When NaPt3O4 (Pm-3n) is measured, the volume is 11.51 Å³/atom (diffraction). cubic NaPt3O4 [#223] was studied in DFT (r2SCAN), where its volume equals 11.6 Å³/atom.